First-principles data

Q: What does DFT-PBE give for wurtzite magnesium telluride ((0001) in-plane biaxial strain of +1.5%)?
A: The electron effective mass is 0.17 electron masses.

Q: What does revPBE give for cubic barium zirconate (under uniaxial strain of +2.4% in the [111] direction)?
A: The hole mass (harmonic mean over directions) is 1.299 m_e, the energy relative to the unstrained cell is 5.629 meV/atom and the uniaxial stress, positive in tension is 4.985 GPa.

Task: estimate the DFT-PBE result for YFeNi4C8 (F-43m).
Answer: volume 10.5 Å³ per atom

Task: estimate the DFT-PBE result for FeCoGa2 (Pmc21) (remark: doubtful).
Answer: lattice constant c 4.957 Å

Q: What does DFT-PBE give for O6Si2Sn (C2)?
A: The electron effective mass is 0.60 electron masses.

Q: What does PET-OMAD-S (machine-learned potential) give for WGeSi (Pm) (+1% biaxial strain in the (001) plane)?
A: The volume is 14.4 Å³ per atom.

Task: estimate the rev-vdW-DF2 result for orthorhombic germanium selenide (under uniaxial strain of -4.5% in the [001] direction) (remark: doubtful).
Answer: lattice constant a 11.20 Å and mean transverse strain 1.651 %
In experiments on GeSe (orthorhombic layered, Pnma), a = 4.44, b = 3.86, c = 10.81 Å (on the paper's own axes).

Task: estimate the SCAN result for Mo5Nb2Ti (Cm).
Answer: density of states within about 0.2 eV of the Fermi level 0.653 states/eV per atom

Task: estimate the LAK result for AlC2Cr4Pb (P-6m2) (using the Cr4AlGeC2 cell parameters).
Answer: density of states within about 0.2 eV of the Fermi level 0.430 states/eV per atom, spin polarisation near the Fermi level -8.57 % and largest spin moment on one atom 2.025 μB

Q: What does PW91 give for L12 Fe3Ga (Pm-3m) (spins alternating (111) planes)?
A: The magnetic moment is 0.00 μB per atom.

Task: estimate the DFT (LDA) result for ordered AlP0.25As0.5Sb0.25 (Pm) (under uniaxial strain of +1.6% in the [001] direction).
Answer: energy relative to the unstrained cell 1.957 meV/atom and uniaxial stress, positive in tension 1.687 GPa

Task: estimate the DFT-PBEsol result for Ba3O9Ti2Zr (P-3m1) (strained +4.5% in shear between [0001] and [1-100]).
Answer: electron effective mass 0.60 electron masses

Task: estimate the r2SCAN+rVV10 result for half-Heusler YNiBi (F-43m).
Answer: calculated smallest direct gap 0.996 eV

Q: What does DFT-PBE give for 33R-SiC (R3m) (+1% uniaxial strain along [1-100])?
A: The lattice constant c is 83.47 Å, the density is 3.148 g/cm³, the mean distance to the nearest neighbour is 1.898 Å, the shortest distance from C to its first shell of neighbours is 1.897 Å, the longest distance from C to its first shell of neighbours is 1.907 Å and the mean transverse strain is -0.139 %.
When unstrained SiC (33R, R3m) is measured, a = 3.08, c = 83.1 Å. When unstrained SiC (4H, P63mc) is measured, the density is 3.21 g/cm³.

Q: What does DFT-PBE give for ordered Rb0.6Na0.4Br (I4/mmm) (under biaxial strain of +4.5% in the (001) plane, other dimensions fixed)?
A: The electron effective mass is 0.41 electron masses.

Q: What does DFT (r2SCAN) give for a two-dimensional (2D) nanosheet of MoPtSe4?
A: The mean distance to the nearest neighbour is 2.534 Å, the height between the outermost atoms is 3.474 Å, the lattice constant a is 3.390 Å, the lattice constant b is 5.967 Å and the mean distance from the Pt site to its 6 nearest neighbours is 2.605 Å.

Q: What does PBE+D3(BJ) give for CrMoS4 (P-6m2) ((0001) in-plane biaxial strain of -1.2%)?
A: The hole mass (harmonic mean over directions) is 1.175 m_e, the energy relative to the unstrained cell is 4.137 meV/atom and the mean in-plane stress, positive in tension is -3.420 GPa.

Task: estimate the PBE+U result for Ag4AlCr3O8 (C2/m).
Answer: lattice constant a 12.80 Å, lattice constant b 5.914 Å, lattice constant c 5.233 Å and β of the conventional cell 110.0 °

Task: estimate the DFT-PBEsol result for Ga3AlN4 (Pm) (+2.4% uniaxial strain along [010], other dimensions held).
Answer: mean distance to the nearest neighbour 1.932 Å, shortest distance from N to its first shell of neighbours 1.906 Å and longest distance from N to its first shell of neighbours 1.972 Å

Task: estimate the DFT-PBEsol result for AlLi2Pd (F-43m) (using the Li2AgAl cell parameters).
Answer: mean distance to the nearest neighbour 2.696 Å and mean distance from the Pd site to its 8 nearest neighbours 2.696 Å

Task: estimate the LAK result for Pb2ZrSnO6 (Amm2) (remark: doubtful: it includes the strain energy of another functional's geometry).
Answer: formation energy -2.31 eV per atom

Q: What does MACE-MPA-0 (machine-learned potential) give for HfTi2N3 (P-3m1)?
A: The formation energy is -1.78 eV per atom.

Task: estimate the DFT (LDA) result for CdMg5Te6 (C2) (+2% uniaxial strain along [010]).
Answer: volume 26.0 Å³ per atom

Q: What does DFT-PBEsol give for Ba2O6OsZr (Fm-3m) (at 1.5 GPa)?
A: The density of states within about 0.2 eV of the Fermi level is 0.277 states/eV per atom and the largest spin moment on one atom is 1.380 μB.

Q: What does PET-OMAD-S (machine-learned potential) give for Co3NiSi8 (R-3m) (-0.5% uniaxial strain along [11-20])?
A: The energy relative to the unstrained cell is 0.209 meV/atom and the uniaxial stress, positive in tension is -1.087 GPa.

Q: What does DFT-PBEsol give for tantalum pentoxide (Pmm2)?
A: The calculated smallest direct gap is 2.671 eV.
In experiments on Ta2O5 (Amm2), the band gap is 4.0 eV (powder, diffuse reflectance).

Q: What does DFT (LDA) give for Hf4Si6Ta5V (P3)?
A: The density of states within about 0.4 eV of the Fermi level is 0.688 states/eV per atom.

Task: estimate the HSE06@PBE result for ZnCdGeSiO6 (R3) (+1% uniaxial strain along [0001]).
Answer: calculated smallest direct gap 4.355 eV

Q: What does DFT-PBEsol give for AlLa2O6Sc (I4/m) (under uniaxial strain of +1% in the [100] direction)?
A: The volume is 11.9 Å³ per atom.

Task: estimate the hybrid DFT (HSE06) result for indium monotelluride (P6_3/mmc).
Answer: calculated band gap 0.00 eV
Experiment gives InTe (tetragonal TlSe-type, I4/mcm) a band gap of 0.4 eV (77 K, scanning tunnelling spectroscopy).

Q: What does PW91 give for iron(III) niobate (Cmmm) (remark: not the ground state; doubtful: it includes the strain energy of another functional's geometry)?
A: The formation energy is -2.05 eV per atom.

Q: What does DFT-PBEsol give for strontium aluminum tantalate (P4/mmm)?
A: The elastic constant C33 is 294.5 GPa, the elastic constant C44 is 112.6 GPa, the Poisson's ratio (Hill average) is 0.232, the longitudinal speed of sound in a polycrystal is 7.157 km/s, the transverse speed of sound in a polycrystal is 4.228 km/s and the elastic Debye temperature is 609.1 K.